{"compound": "Cs2Cd2OSe2", "space_group": "C2/m", "method": "HSE06 hybrid DFT", "calculated energy gap [eV]": 2.51}
{"compound": "ordered In0.5Ga0.25Al0.25N", "space_group": "P-42m", "method": "GGA-PBEsol", "calculated maximum gap around the Fermi energy [eV]": 0.767, "calculated occupied-unoccupied gap [eV]": 0.767}
{"compound": "Ta5Pd(110) surface", "space_group": "P4/mmm", "system": "d_slab = 7.0 Å", "method": "r2SCAN meta-GGA", "average nearest-neighbor distance [Å]": 2.754, "vertical distance between the film's topmost and bottommost nuclei [Å]": 4.599, "smallest interatomic separation [Å]": 2.701}
{"compound": "Nb2PtPd9", "space_group": "P4/mmm", "system": "neutral Pt-on-Pd antisite (site 3 of 4), 24-atom cell, μi = μi(pure element)", "method": "MACE-MPA-0 (machine-learned potential)", "formation enthalpy [eV]": -0.41}
{"compound": "SrRh2O6(11-20) surface", "space_group": "P-31m", "system": "d_slab = 5.2 Å", "method": "r2SCAN meta-GGA", "calculated direct gap Eg,dir [eV]": 0.746}
{"compound": "CaV2Ga4", "space_group": "I4/mmm", "system": "neutral Ca-on-Ga antisite, periodic cell with 28 atoms", "method": "HISS", "DOS within ~0.4 eV of EF [states/eV per atom]": 0.348}
{"compound": "IrCoGe2(110) surface", "space_group": "Fm-3m", "system": "d_slab = 6.3 Å", "method": "r2SCAN meta-GGA", "average nearest-neighbor distance [Å]": 2.540, "vertical distance between the film's topmost and bottommost nuclei [Å]": 4.528, "smallest interatomic separation [Å]": 2.460}
{"compound": "Sn2Ge2Si3", "space_group": "P1", "system": "neutral Sn vacancy (next to 4 Si), 28-atom cell", "method": "GGA-PBEsol", "maximum host-atom displacement [Å]": 2.354}
{"compound": "Ta3Nb3AsP5", "space_group": "P1", "system": "Ti-on-Ta substitution (next to 4 As and 2 P), sublattice concentration 1/12", "method": "GGA-PBEsol", "ΔE_sub [eV]": -0.48}
{"compound": "MgZr3N", "space_group": "Pmmm", "system": "neutral Mg-on-Zr antisite (site 2 of 2), 30-atom cell", "method": "r2SCAN meta-GGA", "mean outward relaxation of the nearest neighbours around the defect [Å]": -0.073, "maximum host-atom displacement [Å]": 0.077}
{"compound": "rocksalt tin(II) telluride(11-20) surface", "space_group": "Fm-3m", "system": "d_slab = 17.8 Å", "method": "vdW-DF2", "calculated direct gap Eg,dir [eV]": 0.400, "lab value": "bulk SnTe (Fm-3m): band gap = 0.2 eV"}
{"compound": "2H-niobium disulfide", "system": "I-on-S substitution, sublattice concentration 1/16", "method": "r2SCAN+SOC", "remark": "doubtful: it includes the strain energy of another functional's geometry", "ΔE_sub [eV]": 0.11}
{"compound": "beta-Nb2C", "space_group": "P-31m", "system": "(10-10) surface, 6.2 Å film", "method": "rev-vdW-DF2", "DOS within ~0.2 eV of EF [states/eV per atom]": 0.574}
{"compound": "Sc4InGeC2", "space_group": "P-6m2", "system": "neutral Sc-on-Ge antisite, 32-atom cell", "method": "DFT-LDA", "DOS within ~0.4 eV of EF [states/eV per atom]": 0.559}
{"compound": "Ca2IrPt3Si4", "space_group": "P-4m2", "system": "neutral Ca monovacancy, 30-atom cell, μi = μi(pure element)", "method": "GGA-PBEsol", "formation enthalpy [eV]": 3.54}
{"compound": "RbNaTlBi", "system": "(11-20)-cut slab, film thickness ~11 Å, plane indexed on the ordered lattice, Li replacing the outermost Na atoms", "method": "r2SCAN meta-GGA", "VBM depth below vacuum [eV]": 3.15}
{"compound": "Ti3TaAl2N2", "space_group": "P3m1", "system": "neutral Ta-on-Ti antisite (site 2 of 3), 32-atom cell", "method": "GGA-PBEsol", "DOS within ~0.4 eV of EF [states/eV per atom]": 0.404}
{"compound": "Mn2Ge", "space_group": "I4/mmm", "system": "Fe-on-Mn substitution (12-fold site), 12.5% Fe doping", "method": "GGA-PBEsol", "lattice parameter along the a axis [Å]": 3.519, "cell length c [Å]": 12.36, "mean distance between the dopant and its 12 nearest neighbours [Å]": 2.548, "lattice volume change on a per-atom basis [%]": 0.748}
{"compound": "Nb8Ni(110) surface", "space_group": "I4/mmm", "system": "d_slab = 6.8 Å", "method": "HSE06 hybrid DFT", "remark": "doubtful: it includes the strain energy of another functional's geometry", "surface formation energy [J m-2]": 2.59}
{"compound": "Zr2TiPtS8", "space_group": "P2/m", "method": "MACE-MPA-0+D3(BJ) (machine-learned potential)", "shear modulus (VRH average) [GPa]": 23.11, "polycrystalline Young's modulus (Hill) [GPa]": 57.98, "Poisson's ratio (Voigt–Reuss–Hill average)": 0.255}
{"compound": "CuAl6", "space_group": "Fmmm", "method": "GGA-PBEsol", "DOS within ~0.4 eV of EF [states/eV per atom]": 0.350}
{"compound": "BaRh2Sn", "space_group": "P63/mmc", "system": "(10-10) surface, 7.9 Å film", "method": "HSE06 hybrid DFT", "remark": "doubtful: it includes the strain energy of another functional's geometry", "surface formation energy [J m-2]": 1.22}
{"compound": "ordered Ga0.75Al0.25P0.5Sb0.5", "space_group": "P3m1", "method": "r2SCAN meta-GGA", "lattice parameter along the a axis [Å]": 4.091, "cell length c [Å]": 13.55, "mass density [g/cm^3]": 4.580, "average nearest-neighbor distance [Å]": 2.449, "smallest interatomic separation [Å]": 2.369}
{"compound": "Ga2AlP2As", "space_group": "P3m1", "system": "neutral Al monovacancy (next to 1 As and 3 P), 36-atom cell, μi = μi(pure element)", "method": "GGA-PBEsol", "remark": "doubtful", "formation enthalpy [eV]": 4.44}
{"compound": "KGeF2I", "space_group": "P21/m", "method": "GGA-PBEsol", "V/N [Å³ per atom]": 27.3}
{"compound": "Sc2RuAl3", "space_group": "P63/mmc", "system": "Cd substituting for Al, 16.7% Cd", "method": "r2SCAN meta-GGA", "lattice parameter along the a axis [Å]": 5.299, "cell length c [Å]": 8.636, "mean distance between the dopant and its 6 nearest neighbours [Å]": 2.716, "lattice volume change on a per-atom basis [%]": 2.370}
{"compound": "Cu2CdSnS2Se2", "space_group": "C2", "method": "HSE06 hybrid DFT", "calculated occupied-unoccupied gap [eV]": 0.963}
{"compound": "VW2GeSi5", "space_group": "Fmm2", "method": "HISS", "calculated energy gap [eV]": 0.00}
{"compound": "D022 TiAl3", "space_group": "I4/mmm", "system": "W substituting for Ti, 1 in 9", "method": "HSE06 hybrid DFT", "ΔE_sub [eV]": 0.67}
{"compound": "MgBe2N2(10-11) surface", "space_group": "P-3m1", "system": "d_slab = 11.4 Å", "method": "GGA-PBEsol", "VBM depth below vacuum [eV]": 4.06}
{"compound": "Sc4IrZn3", "space_group": "P4/mmm", "system": "Ta-on-Sc substitution, sublattice concentration 1/16", "method": "r2SCAN meta-GGA", "lattice parameter along the a axis [Å]": 4.641, "cell length c [Å]": 6.588, "mean distance between the dopant and its 14 nearest neighbours [Å]": 2.994, "lattice volume change on a per-atom basis [%]": -0.712}
{"compound": "NiAs-type nickel polonide", "method": "DFT-LDA", "DOS within ~0.2 eV of EF [states/eV per atom]": 0.585, "avg. Fermi velocity vF [10⁵ m/s]": 5.487, "shear modulus (VRH average) [GPa]": 38.82, "polycrystalline Young's modulus (Hill) [GPa]": 103.8, "single-crystal elastic constant C11 [GPa]": 156.5, "single-crystal elastic constant C12 [GPa]": 82.52}